Computed values

Al (aluminium) [Fm-3m, cubic] by SevenNet-l3i5 (machine-learned potential) -> average volume per atom 16.5 Å³/atom [measured: volume = 16.60 Å³/atom (diffraction)]